First-principles data

RhRuTiGe [F-43m, cubic] by r²SCAN → volume 14.1 Å³/atom
Mn3Lu2Si5 [P4/mnc, tetragonal] by r²SCAN → volume 14.8 Å³/atom
MgRb2S2 [Ibam, orthorhombic] by HSEsol → volume 29.3 Å³/atom
NbLi4Se2Cl3 [P-6m2, hexagonal] by HSE06+D3 → volume 15.9 Å³/atom
NiCuS4 [P2/m, monoclinic] by PBE → volume 15.9 Å³/atom
AgMgSb [P-1, triclinic] by r²SCAN → volume 23.7 Å³/atom; vs measured: AgMgSb (I-4c2): volume 22.27 Å³/atom (diffraction)
PtBr4 [P21/c, monoclinic] by r2SCAN+rVV10 → volume 28.2 Å³/atom
TaPO2N2 [I41md] by r2SCAN+rVV10 → volume 10.2 Å³/atom
CdBiO2I [Amm2, orthorhombic] by r2SCAN+D4 → volume 21.6 Å³/atom
defect chalcopyrite In2CdSe4 [I-4, tetragonal] by r2SCAN+rVV10 → volume 28.6 Å³/atom
Ag4SiSe4 [P-43m, cubic] by r²SCAN → volume 23.4 Å³/atom
RbGeH3 [P21/m, monoclinic] by r²SCAN → volume 18.9 Å³/atom